formula & symmetry & system & functional & remark & volume [Å³ per atom] & experiment \\
\hline
Mn2Ga2AlIn & Pmm2 & Pmm2 order with 100% unlike pairs & r²SCAN & doubtful & 17.7 & - \\
beta-W & - & - & r²SCAN & - & 16.2 & volume 16.42 Å³/atom (diffraction) \\
cubic Xe & Fm$\bar{3}$m & - & r2SCAN+D3(BJ) & - & 61.2 & - \\
trigonal ordered Pb$_{2}$SnSe$_{2.5}$Te$_{0.5}$ & P3m1 & - & HSE & - & 29.5 & - \\
tetragonal Ba2 Cd1 N2 & I4/mmm & -0.5% [110] uniaxial strain & MACE-MPA-0 (machine-learned potential) & - & 24.5 & - \\
Co4V2Si3Ge & Amm2 & - & r²SCAN & - & 12.9 & - \\
tetragonal Fe8 Ir1 & I4/mmm & - & SevenNet-0 (machine-learned potential) & - & 12.2 & - \\
rhombohedral Ag3 Cu1 Se2 & R32 & - & GGA-PBEsol & - & 20.3 & - \\
hexagonal Al2 Cu1 Pt1 Ti2 & P$\bar{6}$m2 & - & CHGNet 0.3.0 (machine-learned potential) & - & 15.2 & - \\
orthorhombic Al2 Co1 O8 S1 & Cmmm & -0.8% equibiaxial strain in (001) & PET-OMat-S (machine-learned potential) & - & 8.6 & - \\
Mo7Co6 & R-3m & +4.5% uniaxial strain along [1-100] & EAM (force field) & - & 14.3 & - \\
rhombohedral Co4 Ir3 & R3m & - & PET-OMat-S (machine-learned potential) & - & 12.7 & - \\
tetragonal Li1 Na1 O4 S1 & I$\bar{4}$ & - & B1WC & - & 13.5 & Li1 Na1 O4 S1 (P31c): volume 11.83 Å³/atom (296 K, diffraction) \\
orthorhombic Hg2 Pb1 S4 Sn1 & Pmmm & - & r²SCAN & - & 23.1 & - \\
L21 MnFe$_{2}$Si & - & +3% equibiaxial strain in (001) & DFT-LDA & - & 10.4 & unstrained MnFe2Si (Fm-3m): volume 10.92 Å³/atom (diffraction) \\
orthorhombic As4 Be1 Ge2 Hg1 & Fmm2 & - & GGA-PBEsol & - & 22.3 & - \\